First-principles data

PBEsol+D3 gives wurtzite gallium monoarsenide (P63mc, hexagonal) (-1.5% biaxial strain in the (0001) plane) a total energy per atom referenced to zero strain of 5.633 meV atom⁻¹ and an average in-plane stress (tensile positive) of -2.705 GPa. rSCAN predicts that LiGaGe (P63mc, hexagonal) (+2% biaxial strain in the (0001) plane) has a V/N of 17.8 Å^3/atom. In experiments on unstrained LiGaGe (P63mc), the volume is 17.07 Å³/atom (diffraction). DFT (PBEsol) predicts that La3ScN (Pm-3m, cubic) has a lowest zone-center optical phonon frequency (negative if imaginary) of 76.34 cm^-1. r2SCAN meta-GGA gives TiNi (Cmcm) (on the lattice of ZrNi) an average distance from each atom to its closest neighbor of 2.626 Å and a ⟨d⟩ from the Ti site to its 7 NNs of 2.697 Å.